According to GGA-PBEsol, TiFe3In2 in P4/mmm (remark: doubtful) has an electronic DOS in a window of about ±0.2 eV centered on the Fermi energy of 1.230 states/eV per atom.

According to SevenNet-0 (machine-learned potential), wurtzite MnTe (under biaxial strain of -1% in the (10-10) plane) (remark: not the ground state) has a ΔE vs. the undeformed cell of 0.706 meV atom⁻¹ and a ⟨σ∥⟩ (tension positive) of -0.360 GPa.

According to r²SCAN, MoRuIrO6 in P-3m1 (P-3m1 order with 33% unlike pairs) (remark: not the ground state) has a theoretical electronic band gap of 0.00 eV.

At the r²SCAN level, AlBiSe in Pnma (on the lattice of AlBiTe) shows a median optical transition energy of 3.962 eV.

According to GGA-PBEsol, WTl2Br6 in Fm-3m has a V/N of 28.8 Å^3/atom.

At the PET-OMAD-S (machine-learned potential) level, Nb2Rh2TlSb in I-42d shows a bulk modulus B of 157 GPa.

According to r²SCAN, γ-MnS in P63mc (at 4.5 GPa) (remark: not the ground state) has a largest local spin magnetic moment μ_spin of 4.204 μ_B. When MnS (wurtzite, P63mc) at ambient pressure is measured, the ordered moment is 5 μB (for Mn).

At the HSE level, SrCaPBr in R3m shows a theoretical electronic band gap of 2.40 eV.

According to GGA-PBEsol, Ti2SiWC4 in P3m1 has an electronic DOS in a window of about ±0.2 eV centered on the Fermi energy of 0.267 states/eV per atom, a Hill shear modulus of 60.83 GPa, a VRH Young's modulus of 165.7 GPa, an elastic modulus C11 of 311.8 GPa, an elastic modulus C12 of 139.8 GPa and an elastic modulus C13 of 139.4 GPa.

At the MEAM (force field) level, CuPd5 in Cmmm shows a V/N of 14.1 Å^3/atom.

According to MS2, BiGaSeO6 in P312 (on the lattice of BiGaTeO6) has a theoretical electronic band gap of 1.88 eV.

According to MACE-MPA-0 (machine-learned potential), CuCoTi2 in P4/mmm has an elastic modulus C44 of 29.25 GPa, an isotropic Poisson ratio (VRH) of 0.424, a polycrystalline P-wave velocity of 4.956 km s⁻¹, a transverse acoustic velocity vT in polycrystalline form of 1.796 km s⁻¹ and a ΘD (elastic) of 252.8 K.

At the r²SCAN level, SnAgAs in C2 shows an electronic DOS in a window of about ±0.2 eV centered on the Fermi energy of 0.153 states/eV per atom.

At the GGA-PBEsol level, In3SiN in Cmcm shows a formation energy of 0.35 eV per atom.

According to PBEsol+DMFT, RhBaSbO6 in P-31c has a maximum dynamically screened moment of a d shell in the paramagnetic state of 1.343 μ_B and a largest instantaneous d-shell moment m_inst of 1.852 μ_B.

According to HSE, AuPF6 in Fm-3m has a theoretical electronic band gap of 3.25 eV.

At the GGA-PBEsol level, PbCuLa in P63mc (under biaxial strain of +0.75% in the (10-10) plane) shows an electronic DOS in a window of about ±0.2 eV centered on the Fermi energy of 0.200 states/eV per atom, a ΔE vs. the undeformed cell of 0.991 meV atom⁻¹ and a ⟨σ∥⟩ (tension positive) of 0.842 GPa.

According to PET-MAD-S 1.6+D3(BJ) (machine-learned potential), CsCdInCl6 in P312 has a V/N of 32.9 Å^3/atom.

At the PET-OMat-S+D3(BJ) (machine-learned potential) level, AuCsTeSe2 in C2/c shows a bulk modulus B of 18 GPa.

According to rVV10, CrGeO3 in Pmma (spin-restricted) has a V/N of 10.9 Å^3/atom.

At the mBEEF level, Ni5CoO8 in F-43m shows a magnetization M of 0.77 Bohr magnetons per atom.

According to vdW-DF3-opt2, monteponite (CdO) (under biaxial strain of +1% in the (001) plane) has a V/N of 13.4 Å^3/atom. Measurements on unstrained CdO (Fm-3m) find a volume of 12.94 Å³/atom (diffraction).

At the PBEsol+DMFT level, AlTiO3 in R-3 (+1.5% biaxial strain parallel to (0001), zero out-of-plane strain) shows a theoretical electronic band gap of 0.00 eV.

According to HSE, NiMg2O4 in Cmmm has a mass density of 4.083 g/cc, an average nearest-neighbor distance ⟨dNN⟩ of 1.927 Å, a lattice parameter a of 5.923 Å, a b of 8.221 Å, a unit-cell edge length c of 2.861 Å and an average Ni-site bond length (6 nearest neighbors) of 1.874 Å.